How well do first-principles methods describe Na8Ga2O7 (P21/c)?

Volume
- experiment: 13.38 Å³/atom (diffraction)
- calculated, DFT-r2SCAN: 13.13 Å³/atom